First-principles data

Within DFT-PBEsol, GaAlNP (R3m) is found to have an average volume per atom of 15.2 Å^3/atom.

WMoGe2Si2 (C2/m) was studied in DFT-PBEsol, where its average volume per atom equals 14.1 Å^3/atom.

wurtzite ZnTe was studied in Stillinger-Weber (force field), where its average volume per atom equals 28.4 Å^3/atom. Experiment gives it a volume of 27.59 Å³/atom (diffraction).

Li$_2$O (Fm$\bar{3}$m) was studied in PET-OMat-S+D3(BJ) (machine-learned potential), where its average volume per atom equals 7.7 Å^3/atom. When it is measured, the volume is 8.26 Å³/atom (diffraction).

alpha-CsPbI3 (Pm-3m) was studied in DFT-PBEsol, where its average volume per atom equals 49.1 Å^3/atom. As measured, CsPbI3 (Pnma) has a volume of 47.46 Å³/atom (295 K, diffraction).

Within MACE-MPA-0 (machine-learned potential), LuTaO$_4$ (P2/c) is found to have an average volume per atom of 12.6 Å^3/atom. As measured, LuTaO4 (P2/c) has a volume of 11.92 Å³/atom (diffraction).

Within PBE+D3(BJ), CdI2-type MgI$_2$ is found to have an average volume per atom of 33.5 Å^3/atom. Experimentally, MgI2 (P-3m1) has a volume of 34.18 Å³/atom (150 K, diffraction).

ordered Hf$_{0.5}$Zr$_{0.5}$Se$_2$ (P2$_1$/m) was studied in PBE+D3(BJ), where its average volume per atom equals 24.3 Å^3/atom.

Within PET-OMat-S (machine-learned potential), CaIn (I4/mmm) is found to have an average volume per atom of 28.7 Å^3/atom.

Within PET-OMat-S (machine-learned potential), Sn$_2$PbTe$_3$ (C2/m) is found to have an average volume per atom of 33.8 Å^3/atom.

B2 ThP was studied in DFT-PBEsol, where its average volume per atom equals 21.6 Å^3/atom. In the lab, ThP (Fm-3m) shows a volume of 24.80 Å³/atom (diffraction).

ordered La$_3$In$_4$I$_{0.5}$Cl$_{0.5}$ (I4/m) was studied in DFT-PBEsol, where its average volume per atom equals 27.7 Å^3/atom.

HfZr$_2$In$_3$C$_6$ (Pm) was studied in DFT-PBEsol, where its average volume per atom equals 13.1 Å^3/atom.

MgO (Fm-3m) was studied in DFT-PBEsol, where its average volume per atom equals 9.4 Å^3/atom. In the lab, it shows a volume of 9.34 Å³/atom (296 K, diffraction).

Sc3In3Y2N8 (Pm) was studied in PET-OMat-S (machine-learned potential), where its average volume per atom equals 12.9 Å^3/atom.

Al$_3$As$_2$P (Cmc2$_1$) was studied in GFN1-xTB (tight binding), where its average volume per atom equals 21.5 Å^3/atom.